## boron nitride in F-43m, no. 216
revPBE results
theoretical smallest direct gap: 8.791 eV
observed: BN (hexagonal (layered), P63/mmc): smallest direct gap = 6.42 eV (film, 300 K, photocurrent excitation spectroscopy)

## diantimony triselenide in Pnma, no. 62, +0.75% biaxial strain in the (100) plane
PBE+D3(BJ) results
theoretical smallest direct gap: 0.826 eV
observed: unstrained Sb2Se3 (Pnma): smallest direct gap = 1.22 eV

## MoSeTe in P63mc, no. 186
PBEsol0 results
theoretical smallest direct gap: 2.543 eV

## Ta2O5 in Cmmm, -1.2% biaxial strain in the (001) plane
HSE06@PBE results
theoretical smallest direct gap: 4.507 eV
observed: unstrained Ta2O5 (Amm2): band gap = 4.0 eV (powder, diffuse reflectance)

## Ca4ZnO5 in I4/mmm, no. 139, +0.8% uniaxial strain along [001]
WC results
theoretical smallest direct gap: 2.554 eV

## Cd4S3Se in Pm, no. 6
mBJ results
theoretical smallest direct gap: 2.283 eV

## ZrSnS4, 2D sheet
HSEsol results
theoretical smallest direct gap: 1.633 eV

## W3MoS8 in Pmm2, -1.5% biaxial strain in the (010) plane, other dimensions held
HSE06@PBE results
theoretical smallest direct gap: 1.834 eV
observed: Mo0.25W0.75S2 (alloy, P63/mmc): optical gap = 1.9 eV (1 layer, reflectance contrast at room temperature)

## NaBiZr2O6 in P4mm, no. 99
DFT (PBE) results
theoretical smallest direct gap: 2.822 eV

## MoCl3, sheet, +3.6% biaxial strain in its plane
HSE06@PBE results
theoretical smallest direct gap: 0.658 eV
largest spin moment on one atom: 0.000 μB

## MgCdPb2O4 in P4mm
rev-vdW-DF2 results
theoretical smallest direct gap: 1.505 eV

## lithium niobite (LiNbO2), +0.5% biaxial strain in the (0001) plane
GW (G0W0 from PBE) results
theoretical smallest direct gap: 2.342 eV

## Cs4TiGeCl12 in R-3m, at 4 GPa
HSE03 results
theoretical smallest direct gap: 3.233 eV

## AlInN2 in P4/mmm, no. 123
GW (G0W0 from PBE) results
theoretical smallest direct gap: 2.835 eV
observed: Al0.5In0.5N (alloy, wurtzite, P63mc): optical gap = 2.56 eV (film, sputtered on sapphire, degenerate n-type 10^20-10^21 cm-3, Burstein-Moss shifted)

## InAlO3 in R32, -2% biaxial strain in the (10-10) plane
DFT (PBE) results
theoretical smallest direct gap: 3.011 eV

## KNaI2 in R-3m, no. 166, -3% biaxial strain in the (0001) plane
GW (G0W0 from PBE) results
theoretical smallest direct gap: 5.889 eV

## LuNbO4 in P-4m2
DFT (LDA) results
theoretical smallest direct gap: 1.927 eV

## Ge5Se2Te3 in R-3m, no. 166, at 0.5 GPa
hybrid DFT (HSE06) results
theoretical smallest direct gap: 0.513 eV

## Sb2SeTe2, 2D sheet, +2% biaxial strain in its plane
WC results
theoretical smallest direct gap: 0.845 eV

## Ag2Se in Pn-3m
PW91 results
theoretical smallest direct gap: 1.581 eV
observed: Ag2Se (P212121): band gap = 0.07 eV (approximate)

## wurtzite gallium monophosphide, +3% biaxial strain in the (0001) plane
HSE06@PBE results
theoretical smallest direct gap: 1.443 eV
observed: GaP (P63mc): band gap = 2.19 eV (nanostructure, film, 10 K, photoluminescence excitation)

## Li2ThN2 in P-3, no. 147, at 6 GPa
optB88-vdW results
theoretical smallest direct gap: 2.436 eV

## 2H-WSe2 in P63/mmc
HSE06@PBE results
theoretical smallest direct gap: 2.015 eV
observed: smallest direct gap = 1.69 eV (0 K, reflectance of the A exciton)

## Zr3TiSe8 in I-42m, no. 121
DFT (PBEsol) results
theoretical smallest direct gap: 0.302 eV

## Cd2MgF6 in P-3m1, no. 164
DFT (PBEsol) results
theoretical smallest direct gap: 3.745 eV

## HfSnS4, 2D sheet
hybrid DFT (HSE06) results
theoretical smallest direct gap: 1.959 eV

## HfZrSn2S8 in P3m1, +0.8% biaxial strain in the (0001) plane
DFT (LDA) results
theoretical smallest direct gap: 1.435 eV

## Ba2ScTaO6 in P4/mmm
DFT (PBE) results
theoretical smallest direct gap: 1.315 eV
observed: Ba2ScTaO6 (Fm-3m): band gap = 4.66 eV (powder, diffuse reflectance)

## InB3Al2N6 in P3m1, no. 156
hybrid DFT (HSE06) results
theoretical smallest direct gap: 1.804 eV

## SnSi7C8 in Pm, no. 6, +3% shear strain between [010] and [100]
WC results
theoretical smallest direct gap: 1.537 eV

## Cu2TiP2Cl2 in Fmm2, no. 42, on the lattice of Cu2SiP2Cl2
PBE+D3(BJ) results
theoretical smallest direct gap: 0.756 eV

## hafnium(IV) silicate in R-3m, no. 166
HSE06@PBE results
theoretical smallest direct gap: 3.408 eV